In experiments on undoped GaAgTe2 (I-42d), the band gap is 1.32 eV. Within HSE06@PBE, aluminum incorporated on the gallium sublattice in tetragonal GaAgTe2 in I-42d, no. 122 (1 of 8 replaced) is found to have a calculated maximum gap around the Fermi energy of 1.160 eV and a calculated occupied-unoccupied gap of 1.160 eV.
A neutral Sn vacancy in SnSiO4 in I41/amd (36-atom cell) was studied in HSEsol (remark: doubtful: the k-mesh, or the interpolation on it, may be too coarse), where its calculated maximum gap around the Fermi energy equals 2.330 eV, its total spin moment per cell equals 2.006 Bohr magnetons and its largest single-site spin moment (m_max) equals 0.460 Bohr magnetons.
Within PBE+D3, P substituting for S in Zn2SSe in R3m (14.3% P) is found to have a calculated maximum gap around the Fermi energy of 1.709 eV and a calculated occupied-unoccupied gap of 0.000 eV.
A neutral native sulfur interstitial in trigonal W2S3Se in P3m1, no. 156 (24-atom host supercell) was studied in PBE+D3(BJ), where its calculated maximum gap around the Fermi energy equals 0.287 eV and its calculated occupied-unoccupied gap equals 0.287 eV.